| crystal | symmetry | functional | cell volume per atom [Å³/atom] | measured |
|---|---|---|---|---|
| Mg2GeO4 | P4122 | DFT (r2SCAN) | 10 | Mg2GeO4 (Fd-3m): volume = 10.01 Å³/atom (diffraction) |